According to DFT-PBE, the (010) surface of CsInTe3 in P21/c (6.6 Å film) has a computed E$_{g}$ (direct) of 1.731 eV.

At the DFT-PBEsol level, the (100) surface of KAg2AsO4 in I-42m (8.8 Å film) shows a computed E$_{g}$ (direct) of 0.603 eV.

According to DFT (LDA), MgCd$_{2}$SeTe$_{2}$ in P3m1 has a computed E$_{g}$ (direct) of 0.580 eV.

According to DFT-HSE06, LiBGeO$_{4}$ in I-4 has a computed E$_{g}$ (direct) of 6.915 eV.

At the HSE06@PBE level, a two-dimensional crystal of 3R-MoSSe (1 ML) shows a computed E$_{g}$ (direct) of 2.321 eV.

At the DFT-HSE06 level, Cd3SSe2 in Immm shows a computed E$_{g}$ (direct) of 0.447 eV.

According to DFT-PBEsol, a (1 1 0)-oriented surface of Ga$_{2}$SbBi in I-42d (t$_{film}$ = 8.9 Å) has a computed E$_{g}$ (direct) of 0.429 eV.

According to DFT-PBE, the (110) surface of β-cristobalite SiO2 in I-42d (10.6 Å film) has a computed E$_{g}$ (direct) of 4.219 eV. As measured, bulk SiO2 (P42/mnm) has an optical gap of 8.75 eV (single crystal, 290 K, optical absorption threshold).

According to DFT-HSE06, Sc5InN6 in C2/m has a computed E$_{g}$ (direct) of 1.583 eV.

According to PBE0@PBE, a (1 0 0)-oriented surface of BaHfTe$_{3}$ in Pnma (t$_{film}$ = 8.0 Å) has a computed E$_{g}$ (direct) of 2.359 eV.

At the HSE06@PBE level, a (11-20)-oriented surface of InGaPAs in P3m1 (t$_{film}$ = 6.2 Å) shows a computed E$_{g}$ (direct) of 1.975 eV.

At the DFT-HSE06 level, the (11-20) surface of CdInAlO4 in R3m (8.4 Å film) shows a computed E$_{g}$ (direct) of 2.573 eV.

According to DFT (LDA), ordered In$_{0.5}$Al$_{0.5}$Sb in R3m (remark: doubtful: the gap is so narrow that the bands may be crossed or inverted) has a computed E$_{g}$ (direct) of 0.080 eV.

At the rev-vdW-DF2 level, a (0 0 1)-oriented surface of LiAgF$_{4}$ in P2$_{1}$/c (t$_{film}$ = 8.1 Å) shows a computed E$_{g}$ (direct) of 1.155 eV.

At the DFT-PBE level, Na$_{3}$HF$_{2}$ in C2/m shows a computed E$_{g}$ (direct) of 4.270 eV.

At the DFT-PBE level, a (1 1 0)-oriented surface of zinc-blende ZnTe (t$_{film}$ = 8.7 Å) shows a computed E$_{g}$ (direct) of 1.765 eV. In the lab, bulk ZnTe (zinc blende, F-43m) shows a band gap of 2.25 eV.

According to PBE0@PBE, α-MoO3 in Pnma has a computed E$_{g}$ (direct) of 5.153 eV. In experiments on MoO3 (orthorhombic alpha-MoO3, Pnma), the smallest direct gap is 3.2 eV (nanostructure, diffuse reflectance spectroscopy).

At the DFT-PBE level, the (001) surface of Ag2CO3 in P21/m (9.8 Å film) shows a computed E$_{g}$ (direct) of 1.269 eV.

At the DFT (LDA) level, a sheet of InTe in P63/mmc (2 layers) shows a computed E$_{g}$ (direct) of 0.974 eV. As measured, InTe (P63/mmc) has a band gap of 2.1 eV (film, 1 layer, scanning tunnelling spectroscopy).

According to PBE0@PBE, Y2Bi2Se3Te3 in Cm has a computed E$_{g}$ (direct) of 1.934 eV.

According to DFT-r2SCAN, a (110) slab of InP (indium monophosphide) (thickness ~8 Å, N replacing the outermost P atoms) has a computed E$_{g}$ (direct) of 0.390 eV.

According to WC, the (11-20) surface of InGaN2 in P3m1 (8.4 Å film) has a computed E$_{g}$ (direct) of 0.807 eV. Experiment gives In0.5Ga0.5N (alloy, wurtzite, P63mc) a band gap of 1.75 eV (film, 295 K, optical absorption).

At the HSE06@PBE level, a (1 0 0)-oriented surface of K$_{2}$HgO$_{2}$ in I4/mmm (t$_{film}$ = 3.9 Å) shows a computed E$_{g}$ (direct) of 3.242 eV.

At the DFT (LDA) level, a (1 0 0)-oriented surface of beta-gallium sesquioxide (t$_{film}$ = 12.1 Å) shows a computed E$_{g}$ (direct) of 1.908 eV. Measurements on bulk Ga2O3 (β, monoclinic, C2/m) find a smallest direct gap of 4.76 eV.